DFT results

1. β-titanium: DFT-LDA density of states N(E) averaged over approximately EF ± 0.2 eV 2.006 states/eV per atom, Fermi-surface average of vF 3.265 10⁵ m/s, orientationally averaged unscreened plasma frequency 6.430 eV, direction-averaged ρλ 4.495 10⁻¹⁶ Ω m², E − E_hcp 84.74 meV/atom; vs observed: Ti (P63/mmc): plasma energy 2.52 eV (Drude fit by eye to infrared optical constants)
2. TaNb₄P₅ [R3̄m]: GGA-PBE density of states N(E) averaged over approximately EF ± 0.2 eV 0.706 states/eV per atom